HSE06 predicts that Ba3Ca3SeS5 [Cm] has a theoretical Eg of 3.01 eV.

r2SCAN+SOC gives InAl2NP2 [Cm, no. 8] a formation enthalpy of -0.62 eV/atom.

LDA predicts that Sr2Cd2SiGe [P4mm, no. 99] has a cell volume per atom of 24.3 Å³ per atom.

LDA predicts that Cu2InAlSe4 [I-4, no. 82] has a theoretical minimum vertical band gap of 0.309 eV.

N12 predicts that Au2SbTe [Cm] has a theoretical Eg of 0.00 eV.

PBEsol gives TiMoGeSi3 [C2, no. 5] a density of states N(E) averaged over approximately EF ± 0.2 eV of 0.423 states/eV per atom, a G_VRH of 123.1 GPa, a Young's modulus (Voigt–Reuss–Hill average) of 298.3 GPa, a polarization-averaged intraband plasma energy of 3.390 eV, a ρ0λ averaged over transport directions of 18.54 10⁻¹⁶ Ω m² and a ν_VRH of 0.212.

PET-OMat-S (machine-learned potential) gives CuNiO2 [C2/m] (remark: without LO-TO splitting) a top zone-centre optical mode of 536 cm-1.

In experiments on HfTe2 (P-3m1) at ambient pressure, a = 3.951, c = 6.658 Å. r2SCAN+D3(BJ) predicts that hafnium ditelluride (HfTe2) [P-3m1, no. 164] (at 1 GPa) has a unit-cell edge length a of 3.943 angstrom, a cell length c of 6.618 angstrom, a ρ of 8.082 g/cm³ and an avg. NN distance rNN of 2.870 angstrom.